DFT results

Task: estimate the r2SCAN result for HgPd$_4$Te$_3$ in Imm2, No. 44.
Answer: shear modulus 23 GPa and Young's modulus 65 GPa

Q: What does r2SCAN give for MnNi4P in Cmcm?
A: The largest atomic moment is 3.48 μB, the magnetisation is 0.83 T, the size of the spin polarisation at Fermi level is 45 % and the lead of parallel spins over the best other order is 25 meV per magnetic atom.

Task: estimate the PBE result for praseodymium aluminate in R$\bar{3}$c, No. 167.
Answer: density 6.50 g/cm³ and energy above competing phases -57 meV/atom

Q: What does r²SCAN+rVV10 give for Mg3Si2O5(OH)4 in P31m?
A: The net magnetic moment is 0.00 μB per atom.

Task: estimate the PBE result for double perovskite Ba$_2$TmNbO$_6$.
Answer: formation energy -3.13 eV per atom

Task: estimate the r2SCAN result for CaC2 in Pa-3.
Answer: density 2.15 g/cm³, energy above competing phases 155 meV/atom and cohesive energy 5.85 eV/atom
In the lab, CaC2 (I, I4/mmm) shows a density of 2.23 g/cm³ (X-ray density).

Q: What does r²SCANh give for BC$_2$N in R3m, No. 160?
A: The formation energy is -0.43 eV per atom.

Q: What does r2SCAN give for gallium vanadate in I$\bar{4}$, No. 82?
A: The formation energy is -2.29 eV per atom.

Task: estimate the r²SCAN+U result for MnVReO$_7$ in R3, No. 146.
Answer: computed band gap 1.82 eV

Task: estimate the r2SCAN result for Cs$_2$TcI$_6$ in P$\bar{3}$m1, No. 164.
Answer: magnetisation μ0M in r2SCAN 0.00 T

Task: estimate the PBE result for CsFe2O3Cl in R3m.
Answer: net magnetic moment 0.00 μB per atom

Task: estimate the r2SCAN result for AgSrF$_4$ in I4/mcm, No. 140.
Answer: computed band gap 1.39 eV

Task: estimate the r²SCAN+U result for YMn₂O₅ in Pbam, no. 55.
Answer: density 5.28 g/cm³ and energy above competing phases -49 meV/atom

Task: estimate the HSE06 result for PbO in R3m.
Answer: computed band gap 0.76 eV
Experiment gives PbO (tetragonal, P4/nmm) a band gap of 1.9 eV (indirect).

Q: What does DD-RSH-CAM give for NaBC in P$\bar{6}$m2, No. 187?
A: The computed excess of the least direct gap over the band gap by DD-RSH-CAM is 0.91 eV.

Task: estimate the r2SCAN result for LiV$_2$O$_4$ spinel.
Answer: volume 9.9 Å³ per atom
Experiment gives it a volume of 10.00 Å³/atom (295 K, diffraction).